First-principles data

Q: What does vdW-DF-cx give for the Mg-Y-Ni compound MgY<sub>2</sub>Ni<sub>9</sub> (space group R3m)?
A: The total magnetic moment per atom is 0.01 μB/atom.

Q: What does r²SCAN+rVV10 give for the (001) surface of Ni8Sb (space group I4/mmm) (7.2 Å film) (remark: doubtful)?
A: The total magnetic moment per atom is 0.51 μB/atom.

Q: What does WC give for the Co-Pt compound CoPt<sub>3</sub> (space group P4/mmm)?
A: The total magnetic moment per atom is 0.70 μB/atom.
When Co0.25Pt0.75 (Pm-3m) is measured, the saturation moment per atom is 0.61 μB.

Q: What does PBEsol give for the vanadium ruthenium silicide VRu<sub>4</sub>Si<sub>3</sub> (space group P4/mmm)?
A: The total magnetic moment per atom is 0.12 μB/atom.

Task: estimate the r²SCAN+D3(BJ)-ATM result for the magnesium vanadium nitride MgVN<sub>2</sub> (space group R-3m).
Answer: total magnetic moment per atom 0.24 μB/atom

Q: What does PBEsol give for a thin (11-20)-oriented layer of lanthanum iron silicide LaFe<sub>2</sub>Si (about 8 Å thick (on the ordered crystal's own axes), with Mn for the outermost Fe)?
A: The total magnetic moment per atom is 0.91 μB/atom.

Q: What does PBEsol give for a thin (100)-oriented layer of Ru-Co compound Ru<sub>2</sub>Co<sub>3</sub> (about 11 Å thick ({211} on the underlying cubic axes), with Cu for the outermost Ru) (remark: doubtful)?
A: The total magnetic moment per atom is 0.39 μB/atom.

Task: estimate the mBEEF result for the Ti-W-Co compound Ti<sub>6</sub>WCo<sub>5</sub> (space group Immm).
Answer: total magnetic moment per atom 0.28 μB/atom

Q: What does r²SCAN+rVV10 give for a sheet of VOCl (space group Pmmn) (2 layers)?
A: The total magnetic moment per atom is 0.67 μB/atom.

Task: estimate the PBEsol+SOC result for the (110) surface of CoNiSi (space group Pnma) (4.4 Å film).
Answer: total magnetic moment per atom 0.30 μB/atom

Q: What does HISS give for a 2D sheet of vanadium cadmium chloride V<sub>2</sub>CdCl<sub>6</sub> (space group C2/m) (2 layers) (remark: not the ground state)?
A: The total magnetic moment per atom is 0.67 μB/atom.

Task: estimate the HSE06 result for the (001) surface of RuInO4 (space group P2/c) (7.8 Å film) (remark: not the ground state).
Answer: total magnetic moment per atom 0.28 μB/atom

Q: What does LDA give for a (11-20) slab of Co-Pd-Ni compound CoPdNi<sub>3</sub> (space group R3m) (6.3 Å film)?
A: The total magnetic moment per atom is 0.83 μB/atom.

Task: estimate the r2SCAN result for a free-standing 2D crystal of CaCl₆Mn (space group C2) (1 layer).
Answer: total magnetic moment per atom 0.38 μB/atom

Task: estimate the r2SCAN result for a (110) slab of Zr-Mn-Au compound Zr<sub>3</sub>Mn<sub>2</sub>Au (space group P4/mmm) (8.9 Å film).
Answer: total magnetic moment per atom 0.83 μB/atom

Q: What does vdW-DF2 give for a (110) slab of Ni-Zn compound Ni<sub>4</sub>Zn (space group I4/m) (3.9 Å film)?
A: The total magnetic moment per atom is 0.41 μB/atom.

Task: estimate the r²SCAN+rVV10 result for the (110) surface of Nb4VMn5 (space group P4/mmm) (4.2 Å film) (remark: doubtful).
Answer: total magnetic moment per atom 0.72 μB/atom

Task: estimate the r2SCAN result for CrAsTe (space group Pca21).
Answer: total magnetic moment per atom 1.00 μB/atom

Q: What does PBEsol give for a (110) slab of Co-Ni-Cu-Al compound CoNi<sub>2</sub>Cu<sub>2</sub>Al<sub>5</sub> (space group P4mm) (6.1 Å film)?
A: The total magnetic moment per atom is 0.03 μB/atom.

Task: estimate the r²SCAN+rVV10 result for a (010) slab of sodium copper chromium telluride Na<sub>2</sub>Cu<sub>2</sub>CrTe<sub>4</sub> (space group C2/m) (7.9 Å film).
Answer: total magnetic moment per atom 0.33 μB/atom

Q: What does r2SCAN give for the (100) surface of EuCuGa3 (space group I4mm) (4.2 Å film) (remark: not the ground state)?
A: The total magnetic moment per atom is 1.49 μB/atom.

Task: estimate the r²SCAN+rVV10 result for the (010) surface of AgCoF4 (space group Cmmm) (3.6 Å film) (remark: not the ground state).
Answer: total magnetic moment per atom 0.67 μB/atom

Task: estimate the r2SCAN result for a 2D sheet of vanadium chromium sulfide V<sub>2</sub>CrS<sub>6</sub> (space group C2/m) (2 layers) (remark: doubtful: the cells may differ in a second way, such as a distortion that only some of them made, so their differences needn't come from the stated change).
Answer: total magnetic moment per atom 0.45 μB/atom

Task: estimate the r2SCAN result for a thin (101)-oriented layer of iron cobalt nitride Fe<sub>6</sub>Co<sub>2</sub>N (about 8 Å thick (on the ordered crystal's own axes), with Mn for the outermost Co).
Answer: total magnetic moment per atom 2.47 μB/atom

Task: estimate the PBEsol result for a thin (110)-oriented layer of Co-Pt-Cu compound CoPt<sub>2</sub>Cu (about 8 Å thick, with Rh for the outermost Co).
Answer: total magnetic moment per atom 0.52 μB/atom

Task: estimate the HSE06 result for NpOS (space group P4/nmm).
Answer: total magnetic moment per atom 1.00 μB/atom

Q: What does r²SCAN+D3(BJ)-ATM give for the (101) surface of K2RuCl4Br2 (space group I4/mmm) (11.4 Å film)?
A: The total magnetic moment per atom is 0.22 μB/atom.

Task: estimate the HISS result for a (10-10) slab of Pt-Ni compound PtNi<sub>3</sub> (space group R-3m) (6.0 Å film).
Answer: total magnetic moment per atom 0.85 μB/atom

Q: What does LDA give for the Co-Pd-Pt-Ni compound Co<sub>2</sub>PdPtNi<sub>5</sub> (space group Cm)?
A: The total magnetic moment per atom is 0.83 μB/atom.

Task: estimate the PBEsol result for a (100) slab of scandium iron aluminum germanide Sc<sub>2</sub>FeAl<sub>4</sub>Ge<sub>2</sub> (space group I4/mmm) (8.0 Å film).
Answer: total magnetic moment per atom 0.05 μB/atom

Q: What does HSE06 give for a (101) slab of Mn-Rh-In compound MnRh<sub>5</sub>In<sub>4</sub> (space group P4/mmm) (6.2 Å film)?
A: The total magnetic moment per atom is 0.49 μB/atom.

Q: What does HISS give for a (10-11) slab of strontium manganese fluoride SrMn<sub>2</sub>F<sub>6</sub> (space group P-31m) (7.0 Å film)?
A: The total magnetic moment per atom is 1.11 μB/atom.